{"compound": "Ba2InO3F", "space_group": "P4/nmm, tetragonal", "method": "r2SCAN", "elongation ratio of the Wulff shape": 1, "particle flatness (Wulff model)": 2.01, "proportion of the equilibrium particle surface occupied by the dominant facet type [%]": 48, "mean surface energy of the equilibrium morphology [J m⁻²]": 0.57, "E_f of a 5 nm nanoparticle [eV/atom]": -2.722, "sphericity of the Wulff shape": 0.82}
{"compound": "HgUO4", "space_group": "Cmmm, orthorhombic", "method": "HSE06", "calculated band gap [eV]": 3.42}
{"compound": "TbIr2Si2", "space_group": "I4/mmm", "method": "r2SCAN", "ΔH_f [eV/atom]": -1.19}
{"compound": "CaLa3Ru2", "space_group": "P6/mmm, hexagonal", "method": "r2SCAN", "mean atomic volume [Å³ per atom]": 29.7}
{"compound": "F–Si–Si–Cl surface dimer under +1% strain", "method": "PBE", "strain and crowding energy E_strain+crowding [eV per dimer]": 0.21}
{"compound": "PbCuBS3", "space_group": "P213, cubic", "method": "r2SCAN+rVV10", "ΔH_f [eV/atom]": -0.41}
{"compound": "TlSbSe2", "space_group": "C2/m, monoclinic", "method": "r2SCAN+rVV10", "ΔH_f [eV/atom]": -0.39}
{"compound": "G-phase MnAl12", "method": "r2SCAN", "density [g/cm³]": 3.03, "energy above the convex hull of competing phases [meV atom⁻¹]": 3, "E_coh [eV/atom]": 3.63, "DOS(E_F) [per eV per atom]": 0.29}
{"compound": "Sr6Ni4Ga2O17", "space_group": "P-1", "method": "r2SCAN+U", "energy above the convex hull of competing phases [meV atom⁻¹]": 54}
{"compound": "SrCl2", "space_group": "P4/nmm", "method": "r2SCAN+rVV10", "net magnetization [μB/atom]": 0.00}
{"compound": "Mn4Al11", "space_group": "P-1", "method": "r2SCAN", "ΔH_f [eV/atom]": -0.22, "lab value": "formation enthalpy -318.1 kJ/mol, or -0.2198 eV/atom"}
{"compound": "TlIF6", "space_group": "R-3, rhombohedral", "method": "r2SCAN", "m*_DOS,e [m0]": 3.16, "effective electron mass m_n* in the direction of lowest mass [m0]": 1.34, "maximum directional electron effective mass [m0]": 1.54, "vertical energy gap from the conduction band edge to the next band up [eV]": 0.42, "valence-band DOS effective mass [m0]": 1.95, "lowest hole effective mass in any crystal direction [m0]": 1.36}
{"compound": "BaCuSb", "space_group": "P63/mmc, hexagonal", "system": "(0001) surface", "method": "r2SCAN", "surface energy per unit area [J m⁻²]": 0.83}
{"compound": "Si: the Si(001) surface with 1 Br, 1 P and 1 Si added, structure 0e2a53", "method": "PBEsol", "energy relative to the initial configuration [eV]": -1.42}
{"compound": "YNiBC", "space_group": "P4/nmm, tetragonal", "method": "r2SCAN", "net magnetization [μB/atom]": 0.00}
{"compound": "YZr3N5", "space_group": "Cm, monoclinic", "system": "compare: mixture", "method": "PBEsol", "GGA-PBEsol atomic volume [Å³ per atom]": 13.63, "PBEsol formation enthalpy ΔH_f at 0 K [eV/atom]": -1.714}
{"compound": "SrIr2", "space_group": "Fd-3m", "method": "r2SCAN", "maximum local moment m_max [μB]": 0.27, "μ_0M [T]": 0.10, "absolute value of the spin polarization at E_F [%]": 1, "E(lowest non-FM order) − E(FM) [meV per magnetic atom]": 6}
{"compound": "Cs3Tl2Br9", "space_group": "P-3m1, trigonal", "method": "r2SCAN+rVV10", "ΔH_f [eV/atom]": -1.28}
{"compound": "BiAs", "space_group": "R3m, rhombohedral", "system": "(01-12) surface", "method": "r2SCAN+rVV10", "surface energy per unit area [J m⁻²]": 0.49}
{"compound": "antiperovskite Yb3SnO", "system": "(111) surface", "method": "r2SCAN+rVV10", "surface energy per unit area [J m⁻²]": 1.36}
{"compound": "Tl2AlTeI3", "space_group": "P21/c, monoclinic", "method": "r2SCAN+rVV10", "density [g/cm³]": 5.70, "energy above the convex hull of competing phases [meV atom⁻¹]": 66, "E_coh [eV/atom]": 2.82}
{"compound": "EuCd2Sb2", "space_group": "P-3m1, trigonal", "method": "r2SCAN+rVV10", "ΔH_f [eV/atom]": -0.62}
{"compound": "La2Os2Cl", "space_group": "P-6m2, hexagonal", "method": "r2SCAN", "density [g/cm³]": 8.67, "E_coh [eV/atom]": 5.98, "DOS(E_F) [per eV per atom]": 1.10}
{"compound": "KAs4O6Cl", "space_group": "P6/mmm, hexagonal", "system": "(0001) surface", "method": "r2SCAN+rVV10", "ionisation potential from a semi-local functional [eV]": 6.59, "EA (semi-local DFT) [eV]": 2.74}